* orthorhombic Pd-Sn compound PdSn$_4$ (Ccce): DFT-r2SCAN lattice parameter along the a axis 6.483 Å, unit-cell parameter b 11.67 Å, cell length c 6.398 Å, ρ 7.978 g/cm³, average distance from each atom to its closest neighbor 2.800 Å, smallest first-neighbour distance of tin 2.800 Å [lab value: a = 6.442, b = 11.445, c = 6.389 Å (diffraction, on the paper's own axes)]
* triclinic CsGeTaS$_5$ (P$\bar{1}$), under 2 GPa: DFT-r2SCAN lattice parameter along the a axis 6.982 Å, unit-cell parameter b 7.001 Å, cell length c 8.992 Å, ρ 4.586 g/cm³, average distance from each atom to its closest neighbor 2.404 Å, smallest first-neighbour distance of sulfur 2.185 Å [lab value: CsGeTaS5 (P-1): a = 7.012, b = 7.202, c = 9.267 Å (cell quoted from ICSD entry 417875, on the paper's own axes); CsGeTaS5 (triclinic, P-1) at ambient pressure: density 4.363 g/cm³ (calculated from X-ray cell)]
* orthorhombic Ti-Rh-Cu-Al compound Ti$_3$Rh$_2$Cu$_2$Al (Pmm2), (001) in-plane biaxial strain of +2.4%: DFT-r2SCAN lattice parameter along the a axis 4.447 Å, unit-cell parameter b 4.517 Å, cell length c 5.881 Å, ρ 7.078 g/cm³, average distance from each atom to its closest neighbor 2.515 Å, smallest first-neighbour distance of titanium 2.473 Å
* trigonal Hf$_2$NbSe$_3$Te$_3$ (P3m1), (0001) in-plane biaxial strain of -2%: r2SCAN+rVV10 lattice parameter along the a axis 3.681 Å, cell length c 19.84 Å, ρ 7.631 g/cm³, average distance from each atom to its closest neighbor 2.724 Å, smallest first-neighbour distance of selenium 2.619 Å, maximum first-shell bond length around selenium 2.653 Å